Computed values

triclinic In5GaP2Sb4 [P1], Sn_In defect (site 3 of 5), 1 out of 10
functional: LDA
density of states within about 0.4 eV of the Fermi level: 0.159 states/eV per atom

trigonal La3Sb2S [P-3m1], (10-10)-oriented surface, t_film = 15.3 Å
functional: PBEsol
density of states within about 0.2 eV of the Fermi level: 0.453 states/eV per atom

tetragonal Cu2CrSe4 [P-42m], vanadium substituting for Cr, 1 out of 4
functional: HSE06
remark: doubtful: it includes the strain energy of another functional's geometry
substitution energy: -2.2 eV

triclinic TiNb4TaC6 [P1], neutral V_C defect (next to 5 Nb and 1 Ti), simulation box of 36 atoms
functional: r2SCAN
mean outward shift of the defect site's first shell of neighbours: 0.115 Å
largest shift of a host atom: 0.137 Å

tetragonal Hf3Te2 [I4/mmm]
functional: N12
density of states within about 0.4 eV of the Fermi level: 0.576 states/eV per atom

HfNb2Mo8 [C2/m], (110) surface, 9.3 Å film
functional: vdW-DF3-opt1
remark: doubtful: it includes the strain energy of another functional's geometry
surface energy: 3.3 J/m²

cubic ScFeGa3 [Pm-3m], Si_Ga defect (10-fold site), 1 out of 18
functional: PBEsol
density of states within about 0.4 eV of the Fermi level: 0.525 states/eV per atom
net spin moment of the cell: 0.000 μB
largest spin moment on one atom: 0.000 μB

orthorhombic YGe2NbO6 [Amm2]
functional: PBEsol
formation energy: -2.2 eV per atom

tetragonal V5Pt4Ni [P4/mmm]
functional: r2SCAN
volume: 14 Å³ per atom

rhombohedral La2Ir3Ga [R-3m], neutral V_Ir defect, simulation box of 24 atoms
functional: PBEsol
density of states within about 0.4 eV of the Fermi level: 0.562 states/eV per atom

tetragonal Sc5AuCu4 [P4/mmm]
functional: PET-OMAD-S (machine-learned potential)
bulk modulus: 94 GPa

IrPtSi [F-43m], (110) surface, 11.9 Å film
functional: PBEsol
surface energy: 2.3 J/m²

orthorhombic SrCO3 [Imm2], Si_C defect, 1 out of 8
functional: HSE06
calculated widest gap near the Fermi level: 5.258 eV
calculated gap between filled and empty levels: 5.258 eV

rhombohedral Ca3UO6 [R-3], neutral H_i defect, simulation box of 40 atoms
functional: PBEsol+SOC
remark: doubtful: the moment doesn't fit the electron count, so bands are partly filled on this k-mesh
net spin moment of the cell: 0.766 μB
largest spin moment on one atom: 0.383 μB
largest orbital moment on one atom, in size: 0.286 μB

cubic CsLiSeO4 [F-43m], neutral V_Se defect, 56-atom supercell, elemental reference states
functional: LDA
remark: doubtful: it includes the strain energy of another functional's geometry
formation energy: 11.7 eV

tetragonal MgWRh2 [P4/mmm], (110)-oriented surface, t_film = 8.1 Å
functional: r2SCAN
density of states within about 0.2 eV of the Fermi level: 0.715 states/eV per atom

tetragonal BaAu2AlSn [P4/nmm], neutral V_Al defect, 30-atom supercell, elemental reference states
functional: SOGGA
remark: doubtful: it includes the strain energy of another functional's geometry
formation energy: 1.5 eV

trigonal Pb6S2Se3Te [P-3m1], neutral V_Se defect (site 2 of 2), 36-atom supercell, elemental reference states
functional: optB88-vdW
formation energy: 2.3 eV

monoclinic Ru4Ni3 [C2/m], (001)-oriented surface, t_film = 15.2 Å
functional: r2SCAN
density of states within about 0.2 eV of the Fermi level: 1.095 states/eV per atom

hexagonal SrRh6GeAs3 [P-6m2], neutral Sr_i defect, simulation box of 33 atoms
functional: r2SCAN
largest shift of a host atom: 1.233 Å

rhombohedral Hf2RhAl3 [R-3m], Ni_Rh defect, 1 out of 4
functional: r2SCAN
lattice constant a: 5.245 Å
lattice constant c: 12.47 Å
mean distance from the doped site to its 6 nearest neighbours: 2.542 Å
change in volume per atom: -0.803 %

trigonal Y2ZnGa3 [P3m1]
functional: PBEsol
remark: without LO-TO splitting
highest zone-center phonon: 229 cm⁻¹

cubic Sr2FeTaO6 [Fm-3m], neutral H_i defect, simulation box of 30 atoms
functional: HSE12s
remark: not the ground state
calculated widest gap near the Fermi level: 1.177 eV
calculated gap between filled and empty levels: 1.177 eV
net spin moment of the cell: 14 μB
largest spin moment on one atom: 4.340 μB
measured: Sr2FeTaO6 (alloy, Pnma): band gap = 2.08 eV (nanostructure, diffuse reflectance)

tetragonal Pd2AgGa [P4/mmm], (110)-oriented surface, t_film = 8.2 Å
functional: LDA
remark: doubtful
density of states within about 0.2 eV of the Fermi level: 0.322 states/eV per atom

monoclinic HfPt3S2Se6 [Cm], neutral Se_S defect (next to 1 Hf and 2 Pt), 24-atom supercell, elemental reference states
functional: LDA
remark: doubtful: it includes the strain energy of another functional's geometry
formation energy: 0.4 eV

tetragonal BaCu2O2 [I4_1/amd]
functional: GLLB-SC
calculated widest gap near the Fermi level: 3.502 eV
calculated gap between filled and empty levels: 3.502 eV

CuSiO3 [Pmma], P substituting for O (2-fold site), 1 in 18
functional: r2SCAN+rVV10
remark: not the ground state
substitution energy: 5.6 eV

cubic Ni2InSn3 [Pn-3m]
functional: PBEsol
bulk modulus: 95 GPa

marcasite-type RuN2, Br_N defect, 1 out of 16
functional: LDA
remark: doubtful: it includes the strain energy of another functional's geometry
substitution energy: 3.0 eV

cubic BaPtGa [P2_13], (001)-oriented surface, t_film = 13.6 Å
functional: HSE06
work function: 2.9 eV

SrCa3Zn2 [P4mm], Cu substituting for Zn (next to 4 Ca and 4 Sr), 1 in 8
functional: r2SCAN+D3(BJ)-ATM+SOC
density of states within about 0.4 eV of the Fermi level: 0.782 states/eV per atom

CoO8Cl2, Se_Cl defect in a sheet, 1 out of 6
functional: r2SCAN
net spin moment of the cell: 10 μB
largest spin moment on one atom: 2.758 μB